First-principles data

Within PBEsol+U, Cr₂CaBaO₆ (P4/mmm) (spins alternating (001) planes) is found to have a density of states within about 0.2 eV of the Fermi level of 0.480 states/eV per atom and a largest spin moment on one atom of 2.089 μB. Within PBE+D3(BJ), ZrSnS₂Se₂ (P3̄m1) is found to have a density of 5.134 g/cm³, a mean distance to the nearest neighbour of 2.636 Å, a lattice constant a of 3.704 Å, a lattice constant c of 11.76 Å and a mean distance from the Sn site to its 6 nearest neighbours of 2.593 Å. rock-salt NaBr (Fm3̄m) (+1.5% biaxial strain in the (111) plane) was studied in r2SCAN+D3(BJ), where its energy relative to the unstrained cell equals 1.425 meV/atom and its mean in-plane stress, positive in tension equals 0.591 GPa. Within PET-OMat-S (machine-learned potential), Heusler MnPd2Al (Fm-3m) (remark: without LO-TO splitting) is found to have a top optical phonon of 242 cm-1. ZnCdSSe (Pmm2) (+2.4% uniaxial strain along [010]) was studied in Stillinger-Weber (force field), where its energy relative to the unstrained cell equals 4.167 meV/atom and its uniaxial stress, positive in tension equals 2.339 GPa. Within DFT-PBE, ordered Hf₀.₂₅Ti₀.₇₅Si (Pmmm) (+1% biaxial strain in the (001) plane) is found to have a longest distance from Hf to its first shell of neighbours of 2.919 Å and a strain normal to the (001) plane of -0.867 %. In experiments on NiO (R-3m), the ordered moment is 2 μB (rhombohedral, for Ni, neutron diffraction). NiO (R-3m) was studied in RPBE, where its largest spin moment on one atom equals 1.416 μB. Al₂LiNaSe₄ (P4/mmm) (on the lattice of NaLiSc2Se4) was studied in PET-OMAD-S (machine-learned potential), where its elastic constant C44 equals 27.85 GPa. InNa₅S₄ (P2₁/m) (+0.75% biaxial strain in the (010) plane) was studied in DFT-PBEsol, where its hole mass (harmonic mean over directions) equals 0.646 m_e, its energy relative to the unstrained cell equals 0.127 meV/atom and its mean in-plane stress, positive in tension equals 0.262 GPa. HfCa₃CAs₂ (P6̄m2) was studied in DFT-PBEsol, where its energy of formation equals -0.47 eV/atom. Within PET-OMAD-S (machine-learned potential), Ta₃ZrN₄ (R3̄m) (at 2 GPa) is found to have a volume of 10.7 Å³/atom. Within SevenNet-0 (machine-learned potential), Ga₃In₂YSc₃N₉ (P31m) is found to have a volume of 11.7 Å³/atom. AgH₄YO₄ (P2/m) was studied in HSE06@PBE, where its computed band gap equals 3.34 eV. TiZrSn₂O₆ (R3m) was studied in SCAN (remark: doubtful: it includes the strain energy of another functional's geometry), where its energy of formation equals -2.61 eV/atom. Sn5C3 (P-43m) was studied in DFT-PBEsol, where its Vickers hardness (empirical estimate) equals 5.279 GPa, its longitudinal speed of sound in a polycrystal equals 4.570 km/s, its transverse speed of sound in a polycrystal equals 2.315 km/s and its elastic Debye temperature equals 284.5 K. Zn₂MgCdSe₂Te₂ (Cmm2) was studied in DFT-r2SCAN, where its volume equals 28.1 Å³/atom. Cu₄Ag (C2/m) (+1% biaxial strain in the (100) plane) was studied in EAM (force field), where its energy relative to the unstrained cell equals 1.140 meV/atom and its mean in-plane stress, positive in tension equals 1.260 GPa. D022 Al₃Ta (-2% uniaxial strain along [110]) was studied in EAM (force field), where its energy relative to the unstrained cell equals 3.247 meV/atom and its uniaxial stress, positive in tension equals -3.214 GPa. Within DFT-r2SCAN, CuCoSi₂ (Pmn2₁) (remark: doubtful: it includes the strain energy of another functional's geometry) is found to have an energy of formation of -0.11 eV/atom. Within DFT-PBEsol, GaIn₃PAs₃ (Pmm2) (-3% biaxial strain in the (001) plane, other dimensions held) is found to have a mean distance to the nearest neighbour of 2.455 Å, a shortest distance from In to its first shell of neighbours of 2.494 Å and a longest distance from In to its first shell of neighbours of 2.586 Å. Within MACE-MPA-0 (machine-learned potential), Cu₃IrNb₄ (P4/mmm) is found to have a shear modulus (Hill average) of 49.00 GPa, a Young's modulus (Hill average) of 135.3 GPa, an elastic constant C11 of 253.1 GPa, an elastic constant C12 of 158.3 GPa, an elastic constant C13 of 157.6 GPa and an elastic constant C33 of 254.4 GPa. Within DFT-PBEsol, ordered In₀.₅Ga₀.₅Te (I4/mcm) (+2.4% biaxial strain in the (001) plane) is found to have a lattice constant a of 8.463 Å, a lattice constant c of 6.597 Å, a density of 6.182 g/cm³, a mean distance to the nearest neighbour of 2.818 Å, a shortest distance from Te to its first shell of neighbours of 2.658 Å and a longest distance from Te to its first shell of neighbours of 2.658 Å. ZnPt₃O₆ (Cmmm) (+0.5% uniaxial strain along [100]) was studied in DFT-PBEsol, where its volume equals 11.2 Å³/atom. TaSiC₂ (P3m1) was studied in DFT-PBEsol, where its density of states within about 0.2 eV of the Fermi level equals 0.209 states/eV per atom. In experiments on Ag (Fm-3m), the density is 10.5 g/cm³ (pure). Within DFT-r2SCAN, Ag (Im3̄m) is found to have a density of 10.24 g/cm³, a mean distance to the nearest neighbour of 2.833 Å, a lattice constant a of 3.271 Å and a mean distance from the Ag site to its 8 nearest neighbours of 2.833 Å. Hf2GeSn (P3m1) (on the lattice of Pb2GeSn) was studied in WC, where its computed band gap equals 0.00 eV. Within DFT-PBEsol, AlBN₂ (P3m1) (-1.2% uniaxial strain along [0001]) (remark: without LO-TO splitting) is found to have a top optical phonon of 1042 cm-1. Within DFT-PBEsol, NiFe2 (P-3m1) is found to have a volume of 11.0 Å³/atom. HfGa₂BaO₆ (I4̄2m) was studied in DFT-PBEsol, where its hole mass (harmonic mean over directions) equals 1.015 m_e. YSc2Al3N6 (C2/m) (-1% biaxial strain in the (001) plane) was studied in DFT-PBEsol, where its hole mass (harmonic mean over directions) equals 0.453 m_e, its energy relative to the unstrained cell equals 3.393 meV/atom and its mean in-plane stress, positive in tension equals -5.100 GPa. Experiment gives LiIrIn2 (Fm-3m) a volume of 16.88 Å³/atom (diffraction). Within DFT-PBEsol, LiIrIn2 (Fm-3m) is found to have a volume of 16.7 Å³/atom. ordered PdGe₀.₅Si₀.₅ (Pmma) was studied in optB88-vdW, where its density of states within about 0.2 eV of the Fermi level equals 0.239 states/eV per atom.